Computed values

Q: What does PET-OMat-S+D3(BJ) (machine-learned potential) give for C12H18Cd2Cl4N6Se2 (No. 2)?
A: The V/N is 12.3 Å³ per atom.

Q: What does vdW-DF-cx give for Ge2Pt2Y (No. 139)?
A: The V/N is 18.5 Å³ per atom.

Task: estimate the DFT-PBEsol result for BC2Ru3Sc6Zn3 (No. 12).
Answer: V/N 15.8 Å³ per atom

Task: estimate the CHGNet 0.3.0 (machine-learned potential) result for Pb4S3Te (No. 12) (+1.5% uniaxial strain along [100]).
Answer: V/N 29.3 Å³ per atom

Task: estimate the DFT (r2SCAN) result for SZn (No. 194).
Answer: V/N 19.8 Å³ per atom
Experiment gives SZn (8-layer polytype, P63mc) a volume of 19.71 Å³/atom (diffraction).

Task: estimate the DFT (r2SCAN) result for Li5PSe (No. 123).
Answer: V/N 15.0 Å³ per atom

Task: estimate the DFT (r2SCAN) result for Ag2CdS3SiTe (No. 8) (+2.4% biaxial strain in the (001) plane).
Answer: V/N 24.5 Å³ per atom

Task: estimate the DFT (r2SCAN) result for Y2CuGe6 (Amm2).
Answer: V/N 19.4 Å³ per atom